Calculated properties

Formula & Space group & System & Functional & Remark & Result & observed \\
\hline
monoclinic Y2Si2O7 & #11 & - & AM05 & doubtful: it includes the strain energy of another functional's geometry & formation energy per atom -3.21 eV atom⁻¹ & - \\
orthorhombic VMg2Sb3 & #36 & in the unit cell of Mg2PSb3 & PBEsol & - & net magnetic moment μ 0.22 μB/atom & - \\
tetragonal Co2Nb & #141 & - & PBEsol & - & volume per atom 12.2 A^3/atom & Co2Nb (Fd-3m): volume 12.95 Å³/atom (diffraction) \\
Al5Cd & Pmma & - & PET-OMat-S (machine-learned potential) & - & volume per atom 18.3 A^3/atom & - \\